{"formula": "beta-lead fluoride", "xc": "revPBE+D3", "electronic part of the relative permittivity (εel)": 3.25, "lab value": "electronic permittivity 2.9 (fluorite, approximate value)"}
{"formula": "perovskite KMgF3", "sg": "Pm-3m", "xc": "DFT-r2SCAN", "electronic part of the relative permittivity (εel)": 2.03, "lab value": "electronic permittivity 1.85 (single crystal, infrared reflectivity at room temperature)"}
{"formula": "magnesium oxide", "xc": "DFT-r2SCAN", "electronic part of the relative permittivity (εel)": 2.93, "lab value": "electronic permittivity 3 (NaCl type)"}
{"formula": "double perovskite strontium yttrium niobate", "xc": "DFT-r2SCAN", "electronic part of the relative permittivity (εel)": 4.22}
{"formula": "double perovskite barium yttrium tantalate", "sg": "Fm-3m", "xc": "DFT (LDA)", "electronic part of the relative permittivity (εel)": 4.68}
{"formula": "monoclinic strontium gallate", "sg": "P21/c", "xc": "DFT-HSE06", "electronic part of the relative permittivity (εel)": 3.02}
{"formula": "t-zirconia", "case": "using r2SCAN+D4 cell and atomic positions", "xc": "DFT-r2SCAN", "electronic part of the relative permittivity (εel)": 5.08, "lab value": "electronic permittivity 4.9 (tetragonal, orientation average)"}
{"formula": "γ-copper(I) iodide", "xc": "revPBE", "electronic part of the relative permittivity (εel)": 6.11, "lab value": "electronic permittivity 4.84"}
{"formula": "Ca2ZnSi2O7", "sg": "P-421m", "xc": "HSE06+D3", "electronic part of the relative permittivity (εel)": 2.78}
{"formula": "trirutile magnesium tantalate", "xc": "r2SCAN+D3", "electronic part of the relative permittivity (εel)": 4.68}
{"formula": "spinel cadmium chromium sulfide", "xc": "DFT (LDA)", "electronic part of the relative permittivity (εel)": 12.9, "lab value": "electronic permittivity 7 (normal cubic spinel, single crystal, 300 K, far-infrared reflectivity fit)"}
{"formula": "langasite-type CTGS", "xc": "r2SCAN+D3", "electronic part of the relative permittivity (εel)": 3.28}
{"formula": "wolframite-type MgMoO4", "sg": "P2/c", "xc": "revPBE", "electronic part of the relative permittivity (εel)": 4.67}
{"formula": "orthorhombic barium zinc fluoride", "sg": "Cmc21", "xc": "r2SCANh", "electronic part of the relative permittivity (εel)": 2.34}
{"formula": "monoclinic aluminum molybdate", "sg": "P21/c", "xc": "HSE06+D3", "remark": "D3 may have made this false", "electronic part of the relative permittivity (εel)": 3.01}
{"formula": "CaNb2O6", "sg": "Pbcn", "case": "on the r2SCAN structure", "xc": "r2SCAN with independent particles and HSE06's gap", "electronic part of the relative permittivity (εel)": 4.39}
{"formula": "rock-salt strontium selenide", "xc": "B3LYP", "electronic part of the relative permittivity (εel)": 4.50, "lab value": "electronic permittivity 4.9 (rock-salt)"}
{"formula": "chalcopyrite zinc silicon phosphide", "xc": "B3LYP", "electronic part of the relative permittivity (εel)": 8.78, "lab value": "electronic permittivity 9.68 (along c, 300 K, infrared reflectivity)"}
{"formula": "rutile ZnF2", "sg": "P42/mnm", "xc": "PBE+D3", "electronic part of the relative permittivity (εel)": 2.57}
{"formula": "orthorhombic terbium orthoferrite", "sg": "Pnma", "case": "at the r2SCAN+rVV10 geometry", "xc": "DFT-HSE06", "remark": "on the structure from r²SCAN+rVV10", "electronic part of the relative permittivity (εel)": 5.01, "lab value": "electronic permittivity 4.82 (orthorhombic perovskite, single crystal, along a, 300 K, infrared reflectivity fit)"}
{"formula": "trigonal selenium", "sg": "P3221", "xc": "r2SCAN+D3", "electronic part of the relative permittivity (εel)": 10.2, "lab value": "electronic permittivity 11.6 (gray (trigonal), along c, high frequency)"}
{"formula": "orthorhombic barium nickel fluoride", "sg": "Cmc21", "case": "using r2SCAN+D4 cell and atomic positions", "xc": "DFT-HSE06", "remark": "on the structure from r²SCAN+D4", "electronic part of the relative permittivity (εel)": 2.40}
{"formula": "B3 aluminum phosphide", "xc": "BLYP", "electronic part of the relative permittivity (εel)": 7.88, "lab value": "electronic permittivity 7.54"}
{"formula": "orthorhombic gadolinium orthoferrite", "xc": "PBEsol+U", "remark": "on the crystal relaxed again in that, with a U of 3.5 eV on Fe", "electronic part of the relative permittivity (εel)": 6.77}